First-principles data

We ran HSEsol on cubic PbHfO3 (Pm-3m) (started as Pm-3m) and found that its computed band gap is 3.42 eV. Experimentally, PbHfO3 (perovskite, Pbam) has a band gap of 3.4 eV (optical measurement). When D023 ZrAl3 (-2% biaxial strain in the (001) plane) is calculated with r2SCAN meta-GGA, the computed band gap is 0.00 eV. Experimentally, unstrained ZrAl3 (tetragonal, I4/mmm) has a band gap of 0 eV (a metal, no gap).